PET-OMat-S+D3(BJ) (machine-learned potential) gives BeHgZn₃S₅ (No. 160) a lowest optical phonon at the zone centre (negative if imaginary) of 23.88 cm⁻¹.
PBEsol predicts that BaMgSe₂ (No. 63) has a lowest optical phonon at the zone centre (negative if imaginary) of -40.38 cm⁻¹, a mean electronic relative permittivity of 5.600 and a long-wavelength refractive index (mean over directions) of 2.366.
PET-OMAD-S (machine-learned potential) gives SrZn₂In (No. 216) (cell parameters taken from SrMg₂In) a lowest optical phonon at the zone centre (negative if imaginary) of 36.60 cm⁻¹.
PBEsol gives BaO₂ (No. 63) a lowest optical phonon at the zone centre (negative if imaginary) of 91.89 cm⁻¹, a mean electronic relative permittivity of 3.173 and a long-wavelength refractive index (mean over directions) of 1.781. Experimentally, BaO2 (I4/mmm) has a refractive index of 1.85 (at 589 nm, greatest principal value).
r2SCAN gives Ag2PbSe2Te (Cmc21) a lowest optical phonon at the zone centre (negative if imaginary) of 16.43 cm⁻¹.
PET-OMat-S (machine-learned potential) gives NaLaSSe (R3m) a lowest optical phonon at the zone centre (negative if imaginary) of 98.67 cm⁻¹, a mean lattice thermal conductivity at 300 K of 2.146 W/(m K), a lattice thermal conductivity across the c axis at 300 K of 2.752 W/(m K), a lattice thermal conductivity along the c axis at 300 K of 0.934 W/(m K) and a mean lattice thermal conductivity at 300 K with a single isotope of each element of 2.156 W/(m K).
r2SCAN predicts that beta-Ga₂Se₃ ((010) in-plane biaxial strain of +3%) has a lowest optical phonon at the zone centre (negative if imaginary) of 54.97 cm⁻¹, a mean electronic relative permittivity of 6.860 and a long-wavelength refractive index (mean over directions) of 2.619. When unstrained Ga2Se3 (F-43m) is measured, the refractive index is 2.7 (Wemple-DiDomenico fit to the index from reflectance below the gap). When unstrained Ga2Se3 (phase not stated) is measured, the electronic permittivity is 8.9.
PBEsol predicts that Cs₂InSb (No. 38) has a lowest optical phonon at the zone centre (negative if imaginary) of 36.19 cm⁻¹.